Simulation summary

Formula; Symmetry; System; experimental value; Method; Remark; Result
orthorhombic CrF4O4V3; Ama2; -; -; PBE+U; -; largest local spin magnetic moment μ_spin 3.020 μ_B
orthorhombic Pd2Si; Pnnm; -; -; r2SCAN; -; electronic density of states near the Fermi level (within about 0.4 eV) 0.409 states/eV per atom
hexagonal Mo3S8Ta; P-6m2; -; -; rev-vdW-DF2; doubtful; electronic density of states near the Fermi level (within about 0.4 eV) 0.172 states/eV per atom
trigonal Te; P3121; +1% biaxial strain in the (0001) plane, other dimensions held; unstrained Te (P3121): electron mass 0.08 m_e; r2SCAN; -; electron band mass 0.11 mₑ
diopside (CaMgO6Si2); C2/c; +2% isotropic strain within the (001) plane; unstrained CaMgO6Si2 (C2/c): volume 10.93 Å³/atom (10 K, diffraction); LDA; -; cell volume per atom 11.0 Å³ per atom
trigonal CSi3; P3m1; -; -; MACE-MPA-0 (machine-learned potential); -; "modulus of rigidity (Hill average) 40.08 GPa; VRH Young's modulus 103.5 GPa; C11 100.8 GPa; C12 40.36 GPa; C13 82.97 GPa; C33 247.1 GPa"
ordered In0.5Ga0.5Se; -; isolated sheet, in-plane ε_xx = ε_yy = +1.2%; -; HSE06@PBE; -; calculated direct gap E_g,dir 2.274 eV
hexagonal ordered W0.5Mo0.5Te2; P-6m2; external pressure of 3 GPa; -; rev-vdW-DF2; -; "a 3.488 Å; cell parameter along the c axis 13.60 Å; density 9.159 g/cc; mean nearest-neighbour distance 2.719 Å; distance from tungsten to the closest atom in its first coordination shell 2.722 Å; longest W–neighbour distance in the first coordination sphere 2.722 Å"
B4N3P; Pmm2; -; -; r2SCAN; doubtful: it includes the strain energy of another functional's geometry; formation energy per atom -0.56 eV/atom
WNiGe; P4/nmm; -; -; PBE; -; cell volume per atom 13.8 Å³ per atom
tetragonal Ga2MnSe4; I-42m; -0.8% isotropic strain within the (001) plane; unstrained Ga2MnSe4 (defective chalcopyrite, I-4): band gap 2.67 eV (single crystal, 0 K, temperature-dependent optical absorption); LDA; -; calculated band gap 0.42 eV
hexagonal AgK5Se3; P-62m; +1.5% isotropic strain within the (0001) plane; -; PBEsol; doubtful; "lowest Γ-point phonon frequency excluding acoustic modes (imaginary reported as negative) 35.03 cm⁻¹; one-third of the trace of the high-frequency dielectric tensor 4.339; polarization-averaged long-wavelength refractive index 2.083"
orthorhombic GeO8Zr3; Pmm2; -; -; LDA; -; calculated band gap 2.12 eV
Si2GeO6; C2; -; -; PBEsol; -; formation energy per atom -2.48 eV/atom
antifluorite Li2O; -; external pressure of 8 GPa; -; GLLB-SC; -; calculated direct gap E_g,dir 9.841 eV
TaNiSi; F-43m; -; -; PBE; -; cell volume per atom 15.2 Å³ per atom
trigonal Ga4SSe2Te; P3m1; -; -; PBE+D3(BJ); -; electron band mass 0.12 mₑ
beta-Zn2V2O7; C2/m; +3% biaxial strain in the (010) plane, other dimensions held; -; PBEsol; -; "strain energy per atom 15.26 meV/atom; average in-plane normal stress (+ tensile, − compressive) 6.901 GPa"
monoclinic B8CrFe; P2/m; +2.4% isotropic strain within the (001) plane; -; MACE-MPA-0 (machine-learned potential); -; "strain energy per atom 12.79 meV/atom; average in-plane normal stress (+ tensile, − compressive) 11.18 GPa"
cubic ordered Sn0.125Ge0.875; P-43m; -; Sn0.125Ge0.875 (alloy, Fd-3m): band gap 0.49 eV (film, 4 K, photoluminescence peak); r2SCAN; -; calculated band gap 0.00 eV
trigonal CdI4Pb; P3m1; +3.6% isotropic strain within the (0001) plane; -; PET-OMAD-S+D3(BJ) (machine-learned potential); -; "strain energy per atom 9.210 meV/atom; average in-plane normal stress (+ tensile, − compressive) 1.142 GPa"
orthorhombic O3W; Cmcm; -; O3W (P21/c): electron mass 0.9 m_e (298 K, approximate value); PBE+D3(BJ); doubtful; electron band mass 0.29 mₑ
hexagonal MoSeTe; P-6m2; sheared by +4.5% between the [11-20] and [0001] axes; -; r²SCAN+rVV10; -; "strain energy per atom 2.346 meV/atom; stress in shear 0.682 GPa"
InGaAs2; P3m1; +1.5% biaxial strain in the (11-20) plane; -; PET-OMat-S+D3(BJ) (machine-learned potential); -; "strain energy per atom 4.327 meV/atom; average in-plane normal stress (+ tensile, − compressive) 1.718 GPa"